Computed values

When CsLaO2 (P63/mmc, #194) is calculated with r²SCANh, of the electrons alone, at long wavelengths, the Δn is 0.062 and the refractive index n is 1.916.
When TiSnO4 (Cmmm) is calculated with r²SCAN, of the electrons alone, at long wavelengths, the Δn is 0.291 and the refractive index n is 2.289.
We ran HSEsol, of the electrons alone, at long wavelengths on Mg2ZnTe3 (Cc, #9) and found that its Δn is 0.009 and its refractive index n is 2.396.
When AgAuF4 (I4/mcm) is calculated with PBE0, of the electrons alone, at long wavelengths, the Δn is 0.096 and the refractive index n is 1.658.
When CdIn2Se4 (I-42m, #121) is calculated with r²SCAN, of the electrons alone, at long wavelengths, the Δn is 0.042 and the refractive index n is 2.608.
When Mg2HgTe3 (Cc, #9) is calculated with r²SCAN, of the electrons alone, at long wavelengths, the Δn is 0.043 and the refractive index n is 2.571.
We ran r²SCANh, of the electrons alone, at long wavelengths on Ba3In2O6 (I4/mmm, #139) and found that its Δn is 0.050 and its refractive index n is 1.997.
We ran HSE06, of the electrons alone, at long wavelengths on Li3Zn2SbO6 (C2/m) and found that its Δn is 0.140 and its refractive index n is 1.854.
We ran r²SCANh, of the electrons alone, at long wavelengths on GeO (P212121, #19) and found that its Δn is 0.317 and its refractive index n is 2.448. In experiments on GeO (amorphous), the refractive index is 1.78.
We ran r²SCANh, of the electrons alone, at long wavelengths on rhombohedral NdAl3(BO3)4 and found that its Δn is 0.071 and its refractive index n is 1.746. In the lab, NdAl3(BO3)4 (R32) shows a refractive index of 1.72 (huntite, along c).
When Li3TaO4 (P2/c) is calculated with r²SCANh, of the electrons alone, at long wavelengths, the Δn is 0.044 and the refractive index n is 1.861.
We ran r²SCAN0, of the electrons alone, at long wavelengths on Sr2ZnSi2O7 (P-421m, #113) and found that its Δn is 0.007 and its refractive index n is 1.634.
We ran HSEsol, of the electrons alone, at long wavelengths on Cd2SeS (P3m1, #156) and found that its Δn is 0.014 and its refractive index n is 2.382. Experimentally, Cd2SeS (alloy, P63mc) has a refractive index of 2.35 (film, transmission).
We ran HSE06, on the structure from r²SCAN+U, of the electrons alone, at long wavelengths on V2SiO4 (Fd-3m, #227) and found that its Δn is 0.000 and its refractive index n is 2.086.
When Ga2GeS (I-42d, #122) is calculated with r²SCAN, of the electrons alone, at long wavelengths, the Δn is 0.148 and the refractive index n is 3.319.
We ran PBE0, of the electrons alone, at long wavelengths on CaY2O4 (Pnma) and found that its Δn is 0.045 and its refractive index n is 1.920.
We ran r²SCAN0, of the electrons alone, at long wavelengths on cubic pyrochlore Sc2Ge2O7 and found that its Δn is 0.000 and its refractive index n is 1.971. Measurements on Sc2Ge2O7 (C2/m) find a refractive index of 1.847.
When alamosite (PbSiO3) is calculated with r²SCAN0, of the electrons alone, at long wavelengths, the Δn is 0.015 and the refractive index n is 1.843. Experimentally, PbSiO3 (P2/c) has a size of the birefringence of 0.021 (alamosite, single crystal, at 589 nm) and a refractive index of 1.961 (at 589 nm, middle principal value).
When Li8Fe4O11 (P1, #1) is calculated with HSE06, on the structure from r²SCAN+U+rVV10, of the electrons alone, at long wavelengths, the Δn is 0.332 and the refractive index n is 2.130.
When CsAlO2 (Fd-3m, #227) is calculated with r²SCAN0, of the electrons alone, at long wavelengths, the Δn is 0.000 and the refractive index n is 1.709.
When Ca5Te4S (I-4m2) is calculated with HSEsol, of the electrons alone, at long wavelengths, the Δn is 0.033 and the refractive index n is 2.078.
We ran HSE06, on the structure from r²SCAN+U, of the electrons alone, at long wavelengths on Sr4V4O11 (Pm, #6) and found that its Δn is 0.216 and its refractive index n is 2.368.
We ran PBE0, of the electrons alone, at long wavelengths on Ca2Hf7O16 (R-3) and found that its Δn is 0.015 and its refractive index n is 1.994.
We ran HSE06, of the electrons alone, at long wavelengths on KBrO4 (I41/a, #88) and found that its Δn is 0.003 and its refractive index n is 1.496.
We ran HSE06, of the electrons alone, at long wavelengths on Ba3SiO5 (I4/mcm) and found that its Δn is 0.007 and its refractive index n is 1.848.
We ran HSE06, on the structure from r²SCAN+U, of the electrons alone, at long wavelengths on La2NiO4 (Cmce) and found that its Δn is 0.093 and its refractive index n is 2.146.
When quadruple perovskite NdCu3Fe4O12 is calculated with PBEsol+U, on the structure from r²SCAN+U, of the electrons alone, at long wavelengths, the Δn is 0.000 and the refractive index n is 3.842.
We ran r²SCANh, of the electrons alone, at long wavelengths on calcite-type GaBO3 (R-3c, #167) and found that its Δn is 0.087 and its refractive index n is 1.831.
When SrGa4O7 (C2/c, #15) is calculated with r²SCANh, of the electrons alone, at long wavelengths, the Δn is 0.036 and the refractive index n is 1.730.
We ran r²SCAN+U, of the electrons alone, at long wavelengths on Ba2MgMoO6 (Fm-3m, #225) and found that its Δn is 0.000 and its refractive index n is 2.120.
We ran r²SCANh, of the electrons alone, at long wavelengths on BaNb2O6 (Pmma, #51) and found that its Δn is 0.270 and its refractive index n is 2.220.
When In2MoO6 (P321) is calculated with r²SCANh, of the electrons alone, at long wavelengths, the Δn is 0.072 and the refractive index n is 2.275.